Calculated properties

Calculations on Ge9C (I-4) with GGA-PBEsol yield a ΔHf of 0.16 eV atom⁻¹.
Calculations on rhombohedral barium bismuth oxide (BaBi2O4) (R-3m) with MACE-MPA-0+D3(BJ) (machine-learned potential) yield a Hill shear modulus of 13.30 GPa, a modulus of elasticity (Hill average) of 37.05 GPa, an elastic tensor component C11 of 96.99 GPa, an elastic tensor component C12 of 75.22 GPa, an elastic tensor component C13 of 28.60 GPa and an elastic tensor component C33 of 80.20 GPa.
With r2SCAN meta-GGA, we obtain for orthorhombic barium calcium magnesium arsenide (BaCaMg4As4) (Cmmm) a lattice parameter along the a axis of 6.026 Å, a lattice constant b of 13.56 Å, a c lattice constant of 6.017 Å, a calculated density of 3.878 g/cm3 and a nearest-neighbor distance averaged over all atoms of 2.825 Å.
With MVS, we obtain for trigonal Y3P2Bi (P-3m1) (at a pressure of 1 GPa) a near-Fermi-level density of states (DOS, window half-width ≈ 0.4 eV) of 0.193 states/eV per atom.
With mBJ, we obtain for trigonal SiC (P3m1) a computed electronic band gap of 2.71 eV. When SiC (6H, P63mc) is measured, the band gap is 3.0 eV (UV-Vis-NIR transmission).
With HSE06+D3, we obtain for rhombohedral zinc indium sulfide (Zn2In2S5) (R3m) (biaxial ε∥ = -2.25%, (11-20) plane) a c lattice constant of 44.35 Å, a calculated density of 4.508 g/cm3, a nearest-neighbor distance averaged over all atoms of 2.363 Å, a distance from sulfur to the closest atom in its first coordination shell of 2.228 Å, a first-shell S bond distance (max.) of 2.578 Å and a strain perpendicular to the (11-20) plane of 2.145 %. When unstrained Zn2In2S5 (IIIa, R3m) is measured, a = 3.85, c = 46.27 Å (300 K).
Calculations on trigonal barium manganese iron oxide (Ba3Mn2FeO9) (P3m1) with BEEF-vdW yield a near-Fermi-level density of states (DOS, window half-width ≈ 0.4 eV) of 0.454 states/eV per atom, a degree of spin polarisation around EF of 28.63 % and a largest on-site spin moment of 3.217 μB.
With HSE06 hybrid DFT, we obtain for monoclinic calcium manganese chloride (CaMnCl5) (C2/c) a largest on-site spin moment of 3.848 μB.
Calculations on tetragonal calcium cobalt antimonide (CaCoSb2) (P4/nmm) (at a pressure of 2 GPa) with GGA-PBEsol (remark: doubtful: the k-mesh, or the interpolation on it, may be too coarse) yield a MAE (positive for easy axis) of 0.006 meV per atom and a uniaxial magnetocrystalline anisotropy constant Ku (positive for easy axis) of 0.045 MJ/m³.
With HSE06 hybrid DFT, we obtain for trigonal niobium titanium molybdenum selenide (NbTiMoSe6) (P3m1) (same cell size and shape as NbTiMoS6) a near-Fermi-level density of states (DOS, window half-width ≈ 0.2 eV) of 0.277 states/eV per atom.
Calculations on tetragonal Ba3SrMg4 intermetallic (P4/mmm) with HSE06 hybrid DFT yield a computed electronic band gap of 0.00 eV.
With HSE06 hybrid DFT, we obtain for FeAu3Cu (C2/c) a near-Fermi-level density of states (DOS, window half-width ≈ 0.2 eV) of 0.300 states/eV per atom, a degree of spin polarisation around EF of -25.57 % and a largest on-site spin moment of 3.491 μB.